First-principles data

We ran PET-OMat-S (machine-learned potential) on TaMoC2 (R-3m) (+3.6% biaxial strain in the (10-10) plane, other dimensions held) and found that its energy relative to the unstrained cell is 58.11 meV/atom and its mean in-plane stress, positive in tension is 22.26 GPa. We ran PBEsol on BiCo₃InS₂ (R3̄m, No. 166) (+3% biaxial strain in the (0001) plane) and found that its strain normal to the (0001) plane is -1.671 %. When ordered InSb₀.₇₅P₀.₂₅ (P4̄3m, No. 215) (-0.75% uniaxial strain along [110]) is calculated with LDA, the density is 5.716 g/cm³, the mean distance to the nearest neighbour is 2.652 Å, the shortest distance from Sb to its first shell of neighbours is 2.770 Å, the longest distance from Sb to its first shell of neighbours is 2.775 Å and the mean transverse strain is 0.235 %. We ran LDA on InLiO₂ (P6̄m2, No. 187) (remark: doubtful: the gap is so narrow that the bands may be inverted) and found that its electron effective mass is 0.13 m_e. When B2 RuAl (Pm-3m) is calculated with PBE, the bulk modulus is 205 GPa. Experimentally, RuAl (Pm-3m) has a bulk modulus of 208 GPa (polycrystal, experimental column of Table 8). When MgZn5O6 (P-4m2) is calculated with PBE, the formation energy is -1.63 eV/atom. When C₂TiW (P4/mmm, No. 123) is calculated with revPBE, the density of states within about 0.2 eV of the Fermi level is 0.385 states/eV per atom, the mean Fermi velocity is 6.887 10⁵ m/s, the shear modulus (Hill average) is 215.1 GPa, the Young's modulus (Hill average) is 523.5 GPa, the elastic constant C11 is 576.4 GPa and the elastic constant C12 is 218.8 GPa. When Rb4HgP2 (R-3m) (on the lattice of K4HgP2) is calculated with rev-vdW-DF2, the hole mass (harmonic mean over directions) is 1.455 m_e. When Mn2Fe3Ni3 (Pmm2) is calculated with PBEsol (remark: doubtful), the volume is 10.5 Å³/atom. We ran PW91 on TaZn₂ (Cmmm, No. 65) (+1.6% uniaxial strain along [001]) and found that its density of states within about 0.2 eV of the Fermi level is 0.284 states/eV per atom. We ran PBEsol on AlO₄Ta (C2/m, No. 12) (-2.25% uniaxial strain along [010], other dimensions held) and found that its hole mass (harmonic mean over directions) is 2.546 m_e, its energy relative to the unstrained cell is 7.488 meV/atom and its uniaxial stress, positive in tension is -8.753 GPa. When Ag₂CuSn (Pmm2, No. 25) (+0.5% uniaxial strain along [001]) is calculated with PBEsol, the volume is 16.8 Å³/atom. When ordered Sn₀.₂₅Ge₀.₇₅ (P3̄m1, No. 164) (+1.6% biaxial strain in the (0001) plane, other dimensions held) is calculated with LDA, the lowest optical phonon at the zone centre (negative if imaginary) is 41.06 cm⁻¹. When B2 HfRu is calculated with PBEsol, the volume is 16.5 Å³/atom. In the lab, HfRu (Pm-3m) shows a volume of 16.77 Å³/atom (diffraction). We ran r2SCAN on MnAu (Pm-3m) (remark: not the ground state) and found that its volume is 16.6 Å³/atom. When Bi2Te2S (R-3m) is calculated with PBEsol+D3(BJ), the volume is 28.8 Å³/atom. Experimentally, Bi2Te2S (R-3m) has a volume of 32.29 Å³/atom (diffraction). We ran PET-MAD-S 1.6 (machine-learned potential) on SnSi7 (Pmm2) (at 2 GPa) and found that its volume is 21.2 Å³/atom. We ran PBEsol on AlNi₂W (Fm3̄m, No. 225) and found that its density of states within about 0.2 eV of the Fermi level is 0.649 states/eV per atom. When BaCdCl₂F₂ (R3̄m, No. 166) is calculated with PBEsol, the volume is 23.8 Å³/atom. When NTi (+1.5% uniaxial strain along [001]) is calculated with PBEsol, the volume is 9.4 Å³/atom. Experimentally, unstrained NTi (Fm-3m) has a volume of 9.51 Å³/atom (diffraction). We ran GFN1-xTB (tight binding) on In₆N₅P (P3m1, No. 156) and found that its elastic constant C44 is 18.44 GPa. We ran PET-OMAD-S (machine-learned potential) on Heusler TiFe2Sn (Fm-3m) (-1.5% biaxial strain in the (001) plane) (remark: without LO-TO splitting) and found that its highest zone-center phonon is 279 cm-1. When ordered Cs₀.₆Na₀.₄Br (I4/mmm, No. 139) is calculated with PBEsol, the lowest optical phonon at the zone centre (negative if imaginary) is -72.03 cm⁻¹. When Ta2NbC3 (P-6m2) (-1% uniaxial strain along [0001]) is calculated with WC, the density of states within about 0.4 eV of the Fermi level is 0.435 states/eV per atom.